PBE predicts that tetragonal ordered Ta0.5Nb0.5C (space group P4/mmm) has an elastic constant C13 of 129.4 GPa, an elastic constant C33 of 683.5 GPa and an elastic constant C44 of 172.4 GPa.
LDA predicts that tetragonal AlIn2P2As (space group I-4m2) has an elastic constant C13 of 56.38 GPa, an elastic constant C33 of 100.9 GPa, an elastic constant C44 of 45.54 GPa, a Poisson's ratio (Hill average) of 0.290, a Vickers hardness (empirical estimate) of 5.345 GPa and a longitudinal speed of sound in a polycrystal of 5.126 km/s.
PBE gives Li3LaPSb (space group P3m1) an elastic constant C13 of 21.49 GPa, an elastic constant C33 of 100.5 GPa, an elastic constant C44 of 31.07 GPa, a Poisson's ratio (Hill average) of 0.217, a longitudinal speed of sound in a polycrystal of 4.652 km/s and a transverse speed of sound in a polycrystal of 2.797 km/s.
PBEsol predicts that tetragonal ordered Na0.5Li0.5H (space group P4/mmm) has an elastic constant C13 of 13.30 GPa, an elastic constant C33 of 63.82 GPa, an elastic constant C44 of 29.98 GPa, a Poisson's ratio (Hill average) of 0.147, a longitudinal speed of sound in a polycrystal of 7.478 km/s and a transverse speed of sound in a polycrystal of 4.812 km/s.
PBEsol gives InGaAl2S6 (space group P-3m1) an elastic constant C13 of 44.08 GPa, an elastic constant C33 of 168.4 GPa, an elastic constant C44 of 45.58 GPa, a Poisson's ratio (Hill average) of 0.338, a longitudinal speed of sound in a polycrystal of 5.917 km/s and a transverse speed of sound in a polycrystal of 2.925 km/s.
PBE predicts that HgZnS2 (space group P3m1) has an elastic constant C13 of 38.61 GPa, an elastic constant C33 of 114.5 GPa, an elastic constant C44 of 19.25 GPa, a Poisson's ratio (Hill average) of 0.332, a longitudinal speed of sound in a polycrystal of 3.831 km/s and a transverse speed of sound in a polycrystal of 1.921 km/s.
TPSS predicts that tetragonal potassium magnesium yttrium nitride (KMgYN2) (space group P-4m2) has an elastic constant C13 of 6.32 GPa, an elastic constant C33 of 51.18 GPa, an elastic constant C44 of 2.28 GPa and a Poisson's ratio (Hill average) of 0.309.
LDA gives hcp cobalt an elastic constant C13 of 146.6 GPa, an elastic constant C33 of 496.5 GPa, an elastic constant C44 of 116.2 GPa, a largest spin moment on one atom of 1.573 μB, a Poisson's ratio (Hill average) of 0.293 and a longitudinal speed of sound in a polycrystal of 6.705 km/s. Experimentally, it has a C13 of 103 GPa (single crystal, 298 K), a C33 of 357 GPa (single crystal, ultrasound), a C44 of 75.5 GPa (single crystal, 300 K), an ordered moment of 1.71 μB (powder, for Co), a Poisson's ratio of 0.31 (polycrystal, 295 K) and a longitudinal speed of sound of 5.73 km/s (298 K).
optB88-vdW gives HgSiNBi (space group P3m1) an elastic constant C13 of 24.55 GPa, an elastic constant C33 of 110.1 GPa, an elastic constant C44 of 0.51 GPa, a Poisson's ratio (Hill average) of 0.415, a longitudinal speed of sound in a polycrystal of 2.833 km/s and a transverse speed of sound in a polycrystal of 1.082 km/s.
PBEsol predicts that rhombohedral indium scandium oxide (InScO3) (space group R3m) has an elastic constant C13 of 88.64 GPa, an elastic constant C33 of 257.5 GPa, an elastic constant C44 of 56.90 GPa, a Poisson's ratio (Hill average) of 0.343, a longitudinal speed of sound in a polycrystal of 6.697 km/s and a transverse speed of sound in a polycrystal of 3.273 km/s.
PBEsol gives CdZn3S2Se2 (space group R3m) an elastic constant C13 of 42.59 GPa, an elastic constant C33 of 121.3 GPa, an elastic constant C44 of 22.08 GPa, a Poisson's ratio (Hill average) of 0.327, a longitudinal speed of sound in a polycrystal of 4.504 km/s and a transverse speed of sound in a polycrystal of 2.283 km/s.
LDA predicts that tetragonal lutetium tantalate (space group I-4m2) has an elastic constant C13 of 137.2 GPa, an elastic constant C33 of 214.9 GPa, an elastic constant C44 of 21.41 GPa, a Poisson's ratio (Hill average) of 0.385, a longitudinal speed of sound in a polycrystal of 5.469 km/s and a transverse speed of sound in a polycrystal of 2.363 km/s.